BaLa2ZnS5 (I4/mcm): theory against experiment

### Volume
| source | value | notes |
|---|---|---|
| r2SCAN | 24.36 Å³/atom | calculated |
| r²SCAN+D4 | 24.08 Å³/atom | calculated |
| PBE | 24.5 Å³/atom | calculated |
| PET-OMat-S (machine-learned potential) | 24.58 Å³/atom | calculated |
| PBEsol | 23.29 Å³/atom | calculated |
| PET-MAD-S 1.6 (machine-learned potential) | 24.29 Å³/atom | calculated |
| HSE06 | 24.27 Å³/atom | calculated |
| SG4 | 23.13 Å³/atom | calculated |
| r²SCAN+rVV10 | 23.98 Å³/atom | calculated |
| measured | 24.20 Å³/atom | diffraction |

### Lattice constant c
| source | value | notes |
|---|---|---|
| r2SCAN | 13.68 Å | calculated |
| PBEsol | 13.51 Å | calculated |
| measured | 13.671 Å | diffraction |

### Lattice constant a
| source | value | notes |
|---|---|---|
| r2SCAN | 8.008 Å | calculated |
| PBEsol | 7.878 Å | calculated |
| measured | 7.982 Å | diffraction |